First-principles data

SOGGA11 gives Ga3In2As4Sb in Imm2 a V/N of 26.4 Å³/atom.

SCAN+rVV10 gives FeNi<sub>3</sub>Al<sub>4</sub> in P4/mmm, #123 (-2.4% biaxial strain in the (100) plane) a V/N of 11.3 Å³/atom.

r2SCAN gives MgCd<sub>3</sub>Te<sub>4</sub> in Pmm2, #25 (+2.4% shear strain between [001] and [010]) a lowest zone-center optical phonon frequency (negative if imaginary) of 33.82 cm⁻¹.

LDA gives Lu<sub>2</sub>ZnSb in Amm2, #38 a mean density of states in a window of roughly ±0.2 eV centred on E<sub>F</sub> of 0.619 states/eV per atom and a Fermi velocity averaged over the Fermi surface of 3.758 10⁵ m/s.

In experiments on RbLiS (P4/nmm), the volume is 23.67 Å³/atom (diffraction). PBEsol predicts that RbLiS in P-6m2, #187 has a V/N of 24.5 Å³/atom.

HSE12s predicts that MgZnS<sub>2</sub> in I-42d, #122 has a computed electronic band gap of 4.06 eV.

r2SCAN predicts that GdRbO2 in R-3m has a heat of formation of -2.61 eV atom⁻¹.

HSE06 gives Pb<sub>2</sub>Ag<sub>2</sub>SeTeF<sub>2</sub> in P4mm, #99 a crystallographic density D<sub>x</sub> of 8.396 g/cc, an avg. NN distance r<sub>NN</sub> of 2.687 Å, a unit-cell parameter a of 4.218 Å, a lattice constant c of 9.724 Å and an average Pb-site bond length (4 nearest neighbors) of 2.571 Å.

In the lab, unstrained TeO2 (alpha, tetragonal paratellurite, P41212) shows an electronic permittivity of 5.38 (single crystal, along c, 300 K, FT-IR reflectance). In the lab, unstrained TeO2 (phase not stated) shows a refractive index of 2.26 (at 633 nm, circularly polarised light). PBEsol gives TeO<sub>2</sub> (tellurium dioxide) in C2, #5 (-3% biaxial strain in the (100) plane) (remark: doubtful: it relaxed to a cell whose proportions differ from the given one's by over 8%) a lowest zone-center optical phonon frequency (negative if imaginary) of 114.3 cm⁻¹, a mean high-frequency relative permittivity of 5.470 and a n<sub>avg</sub> (long-wavelength limit, mean over directions) of 2.339.

PET-OMAD-S (machine-learned potential) predicts that GaAlS<sub>2</sub>Se in Cm, #8 (+0.5% biaxial strain in the (100) plane) has a V/N of 22.6 Å³/atom.

r2SCAN predicts that Mg<sub>2</sub>AgInSe<sub>4</sub> in I-42m, #121 (-1.5% biaxial strain in the (100) plane) has a static dielectric constant ε<sub>0</sub> of 8.1.

Stillinger-Weber (force field) predicts that Cd<sub>4</sub>Hg<sub>2</sub>STe<sub>5</sub> in P3m1, #156 has a lowest zone-center optical phonon frequency (negative if imaginary) of 23.33 cm⁻¹.

As measured, unstrained AgGaS2 (chalcopyrite, I-42d) has an electronic permittivity of 5.7 and a refractive index of 2.4. LDA gives chalcopyrite AgGaS2 in I-42d (+1.5% uniaxial strain along [001]) (remark: doubtful) a mean high-frequency relative permittivity of 7.774 and a n<sub>avg</sub> (long-wavelength limit, mean over directions) of 2.788.

N12 predicts that Sr3Se2Te in P-3m1 has a static dielectric constant ε<sub>0</sub> of 12.6.

PBEsol+DMFT predicts that ThCr2Si2-type LaNi<sub>2</sub>As<sub>2</sub> (+1.5% biaxial strain in the (001) plane, other dimensions held) has a maximum PM-phase persistent d-shell moment of 0.051 μB, a largest instantaneous d-shell magnetic moment of 0.979 μB and a ratio of the quasiparticle effective mass to the band mass of 1.204.

LDA predicts that Ca5Pd in P-62m has a mean density of states in a window of roughly ±0.2 eV centred on E<sub>F</sub> of 0.890 states/eV per atom.